First-principles data

formula, symmetry, system, method, V/N [A^3/atom], experiment
TiRh7, Fm-3m, (001) plane strained biaxially by +2%, DFT-HSE06, 13.9, -
LuAlNb2O8, Cm, -, DFT-r2SCAN, 13.3, -
ZrMoS2Te2, P3m1, -, SCAN+rVV10, 23.8, -
W3VC4, Cmm2, -, DFT-r2SCAN, 10.1, -
boron nitride, Fmm2, pressure: 2 GPa, rev-vdW-DF2, 8.5, BN (F-43m) at ambient pressure: volume = 5.91 Å³/atom (diffraction)
Zn2Cd5Te7, Imm2, -, DFT-r2SCAN, 33.2, -
AgScS2, P-4m2, -, CAM-B3LYP, 24.8, -
AgInSb2, Pmm2, -, DFT-r2SCAN, 24.5, -
BaCaZn2Ga2, P-3m1, -, DFT-HSE06, 24.9, -
CdRhNiIn, F-43m, -, DFT-HSE06, 15.7, -
Sc2HfPt3, Immm, -, SOGGA11, 19.0, -
VW3CN3, Amm2, -, optPBE-vdW, 10.1, -
silicon carbide, Imm2, (100) plane strained biaxially by -0.8%, PET-OMat-S (machine-learned potential), 10.8, unstrained SiC (R3m): volume = 10.35 Å³/atom (diffraction)
MgCdHgTe3, Cm, -, DFT-r2SCAN, 34.8, -
Cu2HgBrCl2I, P1, +1.6% biaxial strain in the (001) plane, PET-OMat-S (machine-learned potential), 28.9, -
Cd3Zn2Se2S2Te, Imm2, -, DFT-PBEsol, 25.3, -
W10AgAu, C2/m, -, EAM (force field), 16.4, -
K2TlTaSe4, I-42m, (001) plane strained biaxially by -2.4%, DFT-PBEsol, 29.5, -
wurtzite zinc selenide, P63mc, (10-10) plane strained biaxially by -1.5%, r²SCAN+D4, 22.1, unstrained ZnSe (P63mc): volume = 22.39 Å³/atom (diffraction)
Tl2Ag2SeTe, P-6m2, -, HISS, 28.7, -
CaY2InS, P4/mmm, -, SevenNet-0 (machine-learned potential), 28.6, -
germanium ditelluride, P-3m1, -, r²SCAN+rVV10, 27.1, -
La6LuScO2, Fm-3m, (001) plane strained biaxially by -1%, DFT-r2SCAN, 27.0, -
HfZr3Ag2, P4mm, -, DFT-HSE06, 21.3, -